crystal & symmetry & system & functional & remark & result & measured \\
\hline
Mg₃Al₂Si₃O₁₂ & Ia3̄d & - & SCAN & - & c33 309 GPa; c44 92.4 GPa; c66 92.4 GPa & C44 = 91.6 GPa (pyrope, garnet, single crystal, 298 K) \\
La3CuO2S3 & Pnma & - & r2SCAN+D4 & - & mean atomic volume 19.1 Å^3/atom & volume = 19.20 Å³/atom (diffraction) \\
palladium iodate & Pbca & geometry: r2SCAN-rVV10 & G0W0 from HSE06 & - & calculated band gap 3.60 eV & - \\
EuOs4Sb12 & Im-3 & - & revPBE+D3 & - & length of lattice vector a 9.274 angstrom & a = 9.319 Å (filled skutterudite) \\
chalcopyrite copper gallium disulfide & I4̄2d & - & r2SCAN+D3 & - & K_0 90 GPa & bulk modulus = 97 GPa \\
IrSe2 & Pnma & - & RPBE & - & mean atomic volume 20.7 Å^3/atom & volume = 19.35 Å³/atom (diffraction) \\
LiAlSi₂O₆ & C2/c & - & revPBE+D3 & - & orientation-averaged shear modulus G 81.0 GPa; polycrystalline elastic modulus E 204 GPa; ν_iso 0.256; c11 221 GPa; c12 89.8 GPa; c13 101 GPa & shear modulus = 72 GPa (spodumene, single crystal, 298 K, isotropic average), Poisson's ratio = 0.26 (spodumene, isotropic Voigt-Reuss-Hill average from single-crystal elastic constants); LiAlSi2O6 (keatite type, P41212): Young's modulus = 118 GPa (ceramic) \\
gamma'-MoC & P63/mmc & - & PBE0 & - & mean atomic volume 10.2 Å^3/atom & - \\
rock-salt LaSe & Fm-3m & - & rVV10 & - & mean atomic volume 29.2 Å^3/atom & volume = 27.82 Å³/atom (diffraction) \\
Cu₂MnAl Heusler alloy & Fm3̄m & - & revPBE+D3 & - & Mn spin magnetic moment m_s 3.26 μB & ordered moment = 4 μB (Heusler, for Mn) \\
PbF2 & Fm-3m & - & PBE0 & - & T_D 232 K & Debye temperature = 218 K (β) \\
Cu₁₂Sb₄S₁₃ tetrahedrite & - & - & r2SCAN-L & - & formation energy from the elements -0.29 eV atom⁻¹ & formation enthalpy = -929.8 kJ/mol (powder, 298 K, EMF with a Cu+ solid electrolyte) \\
Bi7O5F11 & C2 & - & r2SCAN0 & it relaxed far from the starting structure & length of lattice vector a 13.541 angstrom; lattice constant b 5.510 angstrom; cell parameter along the c axis 9.118 angstrom; beta 95.89 ° & a = 13.524, b = 5.529, c = 9.189 Å (293 K, powder X-ray diffraction, on the paper's own axes) \\
CrB-type yttrium monosilicide & Cmcm & - & vdW-DF-cx & - & formation energy from the elements -0.93 eV atom⁻¹ & formation enthalpy = -135 kJ/mol (298 K) \\
hcp cadmium metal & P6₃/mmc & - & GGA-PBEsol & - & longitudinal wave velocity v_l 3.14 km s⁻¹; transverse sound speed c_T 1.59 km s⁻¹; T_D 189 K & longitudinal speed of sound = 2800 m/s (typical value), transverse speed of sound = 1.5 km/s (293 K, isotropic solid), Debye temperature = 209 K (calorimetric, low-temperature limit) \\
Heusler Co₂MnSi & Fm3̄m & - & r2SCAN0 & - & formation energy from the elements -0.31 eV atom⁻¹ & formation enthalpy = -169.6 kJ/mol, or -0.4394 eV/atom (powder, 298 K, high-temperature direct synthesis calorimetry) \\
inverse spinel NiFe2O4 & Imma & - & rev-vdW-DF2 & - & total magnetic moment per atom 0.28 Bohr magnetons per atom & NiFe2O4 (inverse spinel, Fd-3m): saturation moment per atom = 0.329 μB (0 K) \\
Cs₄Ge(P₂Se₆)₂ & Pca2₁ & - & HSE06+D3 & - & formation energy from the elements -0.67 eV atom⁻¹ & - \\
Co2MnSn & Fm-3m & - & GGA-PBE & - & mean atomic volume 13.4 Å^3/atom & volume = 13.57 Å³/atom (diffraction) \\
rocksalt sodium bromide & - & - & B3LYP & - & T_D 210 K & Debye temperature = 225 K (rocksalt, calorimetric, low-temperature limit) \\
lanthanum copper oxyselenide & P4/nmm & - & PBE0 & - & calculated lowest direct bandgap 3.37 eV & band gap = 2.8 eV (direct) \\
full-Heusler Co₂FeGa & - & - & optB88-vdW & - & mean atomic volume 11.6 Å^3/atom & volume = 11.80 Å³/atom (diffraction) \\
Na₂In₂SiS₆ & Cc & - & GGA-PBE & - & mean atomic volume 26.2 Å^3/atom & volume = 24.43 Å³/atom (293 K, diffraction) \\
GdCd₄O(BO₃)₃ & Cm & - & r²SCAN & - & Gd spin magnetic moment m_s 6.84 μB & - \\
bcc chromium metal & - & - & LAK & - & c33 348 GPa; c44 127 GPa; c66 127 GPa & C44 = 100.8 GPa (bcc, single crystal, 298 K) \\
calcite-type vanadium borate & - & - & r2SCAN+U & - & mean atomic volume 9.0 Å^3/atom & volume = 8.64 Å³/atom (diffraction) \\
lanthanum oxybromide & P4/nmm & - & r2SCANh & - & calculated lowest direct bandgap 5.17 eV & band gap = 5.35 eV (powder, diffuse reflectance) \\
rhombohedral perovskite cesium germanium triiodide & - & - & r2SCAN+rVV10 & - & length of lattice vector a 8.322 angstrom; cell parameter along the c axis 10.510 angstrom & a = 8.358, c = 10.61 Å (293 K, diffraction) \\
YbCd6 & I23 & - & HSEsol & - & mean atomic volume 22.2 Å^3/atom & volume = 22.76 Å³/atom (diffraction) \\
L12 PdCu₃ & - & - & vdW-DF-cx & - & mean atomic volume 12.3 Å^3/atom & volume = 12.56 Å³/atom (diffraction) \\
rock-salt VO & Fm-3m & - & vdW-DF-cx & - & longitudinal wave velocity v_l 7.63 km s⁻¹; transverse sound speed c_T 4.24 km s⁻¹; T_D 640 K & Debye temperature = 614 K \\
half-Heusler TiCoSb & F-43m & - & PBE+U & - & Ti spin magnetic moment m_s 0.00 μB; Co spin magnetic moment m_s 0.00 μB & - \\